Computed values

When CoNiCu in #156 (uniaxially strained by -2% along [1-100]) is calculated with PET-OMat-S (machine-learned potential), the strain energy Es is 3.005 meV per atom and the applied uniaxial stress (σ > 0 for tension) is -4.309 GPa.
We ran DFT (PBE) on MgBi2 in #191 (remark: doubtful: the cell is unstable against strain in DFT) and found that its c11 is 45.93 GPa, its c12 is 64.77 GPa, its c13 is 15.58 GPa, its c33 is 109.0 GPa and its c44 is -0.97 GPa.
When WTe2 (tungsten(IV) telluride) in #160 is calculated with HSEsol, the calculated minimum vertical band gap is 1.472 eV.
When Sr2ZrTiO6 in #87 (at p = 1.5 GPa) is calculated with DFT (PBEsol), the dilatation ΔV/V is -0.877 %.
When Fe3CoNi2 in #12 (uniaxially strained by +2% along [001]) is calculated with DFT (PBE), the first-shell Ni bond distance (max.) is 2.560 Å and the average Poisson strain is -0.662 %.
We ran PET-OMat-S (machine-learned potential) on Pt2NiSi6 in P-3m1 and found that its wavenumber of the lowest-lying optical phonon at the Brillouin zone centre (negative if imaginary) is 15.23 cm^-1.
We ran DFT (PBEsol) on BaSrZr2O6 in Amm2 (+2% biaxial strain in the (001) plane, other dimensions held) and found that its calculated bandgap energy is 3.07 eV.
We ran DFT (PBEsol) on AuCu3-type ScIn3 (uniaxially strained by -3.6% along [111]) (remark: doubtful) and found that its ⟨vF⟩ is 5.685 10⁵ m/s and its strain energy Es is 8.406 meV per atom.
We ran PBE+D3 on LiAuCl2 in #166 and found that its harmonic mean of the directional hole effective masses is 1.037 mₑ.
When Pd3Cu3Sn2 in R3m is calculated with PW91 (remark: doubtful: it includes the strain energy of another functional's geometry), the ΔEf is -0.21 eV/atom.
When a 2D sheet of MoS2 (molybdenum(IV) sulfide) (-2% uniaxial strain along the shortest lattice vector) is calculated with r2SCAN meta-GGA, the electron affinity is 4.22 eV.
When Pt2CuAl in P4/mmm (+0.5% biaxial strain in the (100) plane) is calculated with PET-MAD-S 1.6 (machine-learned potential), the strain energy Es is 0.584 meV per atom and the ⟨σ∥⟩ (tension positive) is 1.339 GPa.
When L10 NiZn (uniaxially strained by -0.5% along [110]) is calculated with optB88-vdW, the wavenumber of the lowest-lying optical phonon at the Brillouin zone centre (negative if imaginary) is 203.3 cm^-1.
When SiO2 (silicon(IV) oxide) in #74 (-0.8% biaxial strain parallel to (100)) is calculated with HSE06@PBE, the calculated minimum vertical band gap is 7.156 eV. In the lab, unstrained SiO2 (P42/mnm) shows an optical gap of 8.75 eV (single crystal, 290 K, optical absorption threshold).
We ran DFT (PBEsol) on MnFe5Co in #8 (+1.5% biaxial strain parallel to (100)) and found that its total magnetic moment per atom is 2.16 μ_B/atom.
We ran DFT (PBE) on a 2D sheet of SnS2 (stannic sulfide) (biaxial in-plane strain ε = +3%) and found that its electron affinity is 5.38 eV.
We ran PET-OMAD-S (machine-learned potential) on ZrNbSiGe in #47 and found that its average volume per atom is 17.0 Å^3/atom.
When SrCl2 (strontium dichloride) in #141 is calculated with PBE+D3(BJ), the ΔEf is -2.54 eV/atom. When SrCl2 (Fm-3m) is measured, the formation enthalpy is -828.4 kJ/mol (298 K).
When Sc2InGaO6 in #146 is calculated with DFT-LDA, the average volume per atom is 11.1 Å^3/atom.
When HfS2 in P63mc is calculated with rev-vdW-DF2, the average volume per atom is 22.2 Å^3/atom.
When Co2PtSi6 in #164 is calculated with MS2 (remark: doubtful: it includes the strain energy of another functional's geometry), the ΔEf is -0.30 eV/atom.
We ran PW91 on HfTiS4 in P-4m2 (remark: doubtful: it includes the strain energy of another functional's geometry) and found that its ΔEf is -1.14 eV/atom.
We ran PBE+D3(BJ) on Hf2TaS5Se in #156 and found that its calculated bandgap energy is 0.00 eV.
When Mn3Ag2Al5 in #123 is calculated with DFT (PBEsol) (remark: doubtful), the unit-cell edge length c is 18.09 Å.
We ran DFT (PBE) on Mg4Sn2SiGeO12 in #146 and found that its ΔEf is -2.16 eV/atom.
When Hf2NbO6 in P-3m1 (-3.6% uniaxial strain along [0001], other dimensions held) is calculated with MACE-MPA-0 (machine-learned potential), the strain energy Es is 15.66 meV per atom and the applied uniaxial stress (σ > 0 for tension) is -13.35 GPa.
We ran DFT-LDA on rock-salt GaAs in Fm-3m and found that its B0 is 91 GPa. As measured, GaAs (phase not stated) has a bulk modulus of 78.4 GPa (77.4 K).
We ran MACE-MPA-0 (machine-learned potential) on RuIrNiSi6 in #44 and found that its wavenumber of the lowest-lying optical phonon at the Brillouin zone centre (negative if imaginary) is 61.51 cm^-1.
When Dy6Co2Ga in Immm is calculated with DFT (PBE), the ΔEf is -0.29 eV/atom.
When Mg2ZnO3 in #139 (uniaxially strained by +1.6% along [100]) is calculated with DFT (PBEsol) (remark: without LO-TO splitting), the highest Γ-point phonon frequency is 560 cm^-1.
When Cd2HgTe3 in I-4m2 is calculated with vdW-DF2, the B0 is 31 GPa.
We ran optB86b-vdW on FeCoNi2 in Pmm2 (-0.5% uniaxial strain along [001]) and found that its total magnetic moment per atom is 1.35 μ_B/atom.